crystal; symmetry; system; theory; remark; computed lowest direct band-gap energy E_dir [eV]; measured
MgZnAsI; P3m1; -; GW (G0W0@PBE); -; 1.423; -
GeSiP2; P3m1; at 0.5 GPa; HSE06 hybrid DFT; -; 1.724; -
Ag5PS4Cl2; Amm2; +1.12% shear, axes [001] and [100]; PBE+D3(BJ); -; 1.640; -
PbZnSe2; R3m; -; HSE06@PBE; -; 1.893; -
ordered AlP0.5As0.5; R3m; (0001)-plane biaxial strain: +1%; GW (G0W0@PBE); -; 2.936; -
Mg3SeTe2; P3m1; -; GW (G0W0@LDA); -; 2.996; -
CdZnSSe; Pmm2; -; HSE06 hybrid DFT; -; 2.101; Cd0.5Zn0.5S0.5Se0.5 (wurtzite, P63mc): band gap = 2.45 eV (film, 300 K, optical transmission)
InAl2N3; Cc; (010)-plane biaxial strain: -0.75%; PBE0@PBE; -; 3.920; -
Na4HgP2; R-3m; -; r2SCAN meta-GGA; -; 1.481; -
hexagonal LiO; P6_3/mmc; uniaxial strain ∥ [11-20]: +0.5%; HSE06@PBE; -; 4.436; unstrained LiO (P63/mmc): optical gap = 3.0 eV (powder, 295 K, UV/Vis diffuse reflectance)
SnGeBi2Te5; R3m; (0001)-plane biaxial strain: -0.5%; HSE06 hybrid DFT; doubtful: the gap is so narrow that the bands may be crossed or inverted; 0.184; -
Au2S; Cmcm; -; HSE06+D4; -; 1.532; -